First-principles data

1. monoclinic Ta₆CN₅ (space group P2/m), under an applied pressure of 1.5 GPa: DFT-PBEsol maximum first-shell bond length around nitrogen 2.224 Å, volumetric strain -0.424 %
2. monoclinic Sc₆BN₇ (space group C2/m): DFT-PBEsol density ρ 4.279 g/cm³, average distance from each atom to its closest neighbor 2.111 Å, a 13.85 Å, lattice parameter b 3.046 Å, c-axis lattice parameter 7.601 Å, lattice parameter β (conventional cell) 113.6 degrees
3. Ba3GeS4 (space group Pm-3m): DFT-PBE volume per atom 31 Å3/atom
4. monoclinic hafnium molybdenum oxide (HfMoO₅) (space group C2/m), uniaxially strained by -0.8% along [100]: DFT-PBEsol volume per atom 14 Å3/atom
5. tetragonal ZrO₂: GW (G0W0 from LDA) calculated E_gap 5.7 eV; vs experiment: band gap 5.8 eV (tetragonal)
6. In3GaP4 (space group I-43m): DFT-PBEsol volume per atom 19 Å3/atom
7. cadmium zinc chloride (CdZnCl₄), isolated sheet: DFT-HSE06 conduction band minimum below the vacuum level 3.4 eV
8. orthorhombic Pt-Ag compound PtAg₄ (space group Immm): EAM (force field) (remark: without LO-TO splitting) highest-frequency Γ mode without LO–TO splitting 182 cm⁻¹
9. h-ScN (space group P6₃/mmc), uniaxially strained by -1% along [0001]: PBEsol0 calculated E_g (direct) 2.905 eV; vs experiment: unstrained ScN (rock-salt, Fm-3m): smallest direct gap 2.1 eV
10. La3TiO6 (space group P-62m): DFT-PBEsol ΔE_f -3.2 eV per atom
11. rock-salt SnTe (space group Fm-3m): DFT-r2SCAN volume per atom 32 Å3/atom; vs experiment: volume 31.45 Å³/atom (diffraction)
12. corundum-type In2O3 (space group R-3c): DFT-PBEsol calculated E_g (direct) 1.002 eV; vs experiment: In2O3 (cubic, Ia-3): band gap 2.8 eV (direct)
13. SbScSe2Te (space group R3m): PBE+D3(BJ) electron band mass 0.55 m0
14. trigonal In₄Se₃S (space group P3m1): r2SCAN+D3(BJ) electron band mass 0.13 m0
15. monoclinic CaZn₂PAs (space group P2/m): DFT-PBE ΔE_f -0.4 eV per atom
16. FeSi (space group Pm-3m): WC θ_D from the mean sound velocity 652.1 K; vs experiment: FeSi (P213): Debye temperature 690 K (from elastic constants, ultrasonic elastic constants)